Within r2SCAN+SOC, tetragonal Co1 N1 Pd1 Pt2 (No. 123) (in the CoPdNi2N lattice) is found to have a magnetic moment per atom of 0.4 μB/atom.
orthorhombic Cl7 Rb1 Sc2 (No. 65) was studied in DFT (PBEsol) (remark: without LO-TO splitting), where its highest-frequency Γ mode without LO–TO splitting equals 298 1/cm.
Within MACE-MPA-0 (machine-learned potential), MoRh2Cu (I4/mmm) is found to have a minimum optical phonon frequency ω_min at the Γ point (imaginary modes negative) of 140.7 1/cm.
tetragonal Lu1 Ni2 Si2 (No. 139) (uniaxially strained by -1% along [100]) was studied in SOGGA, where its volume per atom equals 14 Å^3/atom.
Within DFT (PBEsol), tetragonal Mg2 O3 Zn1 (No. 139) (P = 4 GPa) is found to have a minimum optical phonon frequency ω_min at the Γ point (imaginary modes negative) of 163.7 1/cm, a κ_l,avg (300 K) of 22.86 W/m-K, a lattice contribution to the thermal conductivity normal to the c axis at 300 K of 26.03 W/m-K and a mean phonon thermal conductivity κ_ph at 300 K, excluding phonon-isotope scattering of 23.74 W/m-K.
Within DFT (r2SCAN), hexagonal Ga1 Mg1 Ni2 (No. 194) is found to have an E_form of -0.3 eV/atom.
orthorhombic B2 Fe1 Pt3 (No. 42) was studied in DFT (r2SCAN), where its E_form equals 0.0 eV/atom.
Within DFT (PBEsol), rhombohedral Cl6 Ra1 Sn1 (No. 148) is found to have a harmonic average of the effective mass of holes over crystal directions of 1.821 m₀, a Hill-averaged shear modulus G_H of 11.35 GPa, a Hill-averaged Young's modulus of 29.03 GPa, a single-crystal elastic constant C11 of 27.65 GPa, a single-crystal elastic constant C12 of 12.10 GPa and a single-crystal elastic constant C13 of 17.03 GPa.
orthorhombic Lu2 Ni1 Zn1 (No. 38) was studied in DFT (PBEsol), where its K_0 equals 81 GPa.
Within hybrid DFT (HSE06), SrMg2Bi2 (I4/mmm) is found to have a calculated VBM–CBM gap of 0.4 eV.
cubic As1 Pd1 Sc1 (No. 216) was studied in DFT (PBEsol), where its single-crystal elastic constant C44 equals 60.37 GPa, its Poisson's ratio (Voigt–Reuss–Hill average) equals 0.338, its aggregate compressional wave velocity V_P equals 5.142 km/s, its v_t (polycrystal) equals 2.542 km/s and its Debye temperature derived from elastic moduli equals 321.1 K.
Within DFT (PBEsol), tetragonal NbAs (niobium arsenide) (No. 109) ((110) in-plane biaxial strain of -1%) (remark: without LO-TO splitting) is found to have a highest-frequency Γ mode without LO–TO splitting of 288 1/cm. In experiments on unstrained NbAs (body-centred tetragonal, non-centrosymmetric (C4v), I41md), the highest zone-centre phonon is 275 cm⁻¹ (single crystal, 300 K, Raman spectroscopy).